Task: estimate the DFT-r2SCAN result for MgRu<sub>6</sub>Si<sub>5</sub> in Immm, no. 71.
Answer: volume 12.6 Å³/atom

Q: What does DFT-r2SCAN give for Fe3GaGe2 in P6/mmm?
A: The volume is 14.5 Å³/atom.

Q: What does r2SCAN+rVV10 give for LaSe<sub>2</sub> in P4/nmm, no. 129 (spin-unpolarized)?
A: The volume is 25.6 Å³/atom.

Task: estimate the DFT-r2SCAN result for Ti<sub>2</sub>VCN<sub>2</sub> in I4/mmm, no. 139.
Answer: volume 9.4 Å³/atom

Q: What does r2SCAN+rVV10 give for PaSb in R-3m, no. 166?
A: The volume is 29.7 Å³/atom.

Task: estimate the DFT-r2SCAN result for LaAlO3 in C2/c.
Answer: volume 14.8 Å³/atom
When LaAlO3 (Pm-3m) is measured, the volume is 11.08 Å³/atom (diffraction).

Q: What does DFT-r2SCAN give for Ba2HgF6 in Cmce?
A: The volume is 17.9 Å³/atom.

Q: What does r2SCAN+D4 give for CdSb<sub>4</sub>Se<sub>4</sub> in P-3m1, no. 164?
A: The volume is 28.0 Å³/atom.

Task: estimate the DFT-r2SCAN result for Ga3Al10O17 in R-3m.
Answer: volume 10.5 Å³/atom

Task: estimate the DFT-r2SCAN result for SrSc3As3 in C2/m.
Answer: volume 23.8 Å³/atom

Q: What does DFT-r2SCAN give for In<sub>4</sub>WO<sub>5</sub> in P-1, no. 2?
A: The volume is 18.2 Å³/atom.

Q: What does DFT-r2SCAN give for VO2F in Cc?
A: The volume is 11.4 Å³/atom.

Q: What does DFT-r2SCAN give for Mg<sub>2</sub>MnRuN<sub>4</sub> in P-1, no. 2?
A: The volume is 9.4 Å³/atom.

Task: estimate the DFT-r2SCAN result for Mn<sub>3</sub>RhN in Amm2, no. 38.
Answer: volume 12.2 Å³/atom
When Mn3RhN (Pm-3m) is measured, the volume is 12.21 Å³/atom (diffraction).

Q: What does r2SCAN+rVV10 give for V<sub>2</sub>MoO<sub>8</sub> in P2<sub>1</sub>/m, no. 11?
A: The volume is 13.3 Å³/atom.
Experimentally, V2MoO8 (Cmm2) has a volume of 13.18 Å³/atom (diffraction).

Task: estimate the DFT-r2SCAN result for SrAgAl in Imm2, no. 44.
Answer: volume 25.1 Å³/atom

Task: estimate the DFT-r2SCAN result for Y2Ti2Si3 in I213.
Answer: volume 19.1 Å³/atom

Task: estimate the r2SCAN+rVV10 result for CoGeS<sub>4</sub> in P2/m, no. 10.
Answer: volume 17.2 Å³/atom

Task: estimate the DFT-r2SCAN result for LaPt in P63/mmc.
Answer: volume 26.6 Å³/atom

Q: What does DFT-r2SCAN give for α-PbO<sub>2</sub>?
A: The volume is 13.7 Å³/atom.
Experimentally, it has a volume of 13.49 Å³/atom (diffraction).

Task: estimate the r2SCAN+rVV10 result for Y<sub>2</sub>Cu<sub>3</sub>As<sub>4</sub> in Cmcm, no. 63.
Answer: volume 17.7 Å³/atom

Task: estimate the DFT-r2SCAN result for MgTaN<sub>2</sub> in P6<sub>3</sub>/mmc, no. 194.
Answer: volume 10.3 Å³/atom

Task: estimate the DFT-r2SCAN result for Nb5Si2 in Fmmm.
Answer: volume 16.7 Å³/atom

Task: estimate the DFT-r2SCAN result for CsAg<sub>2</sub>F<sub>6</sub> in I422, no. 97.
Answer: volume 17.9 Å³/atom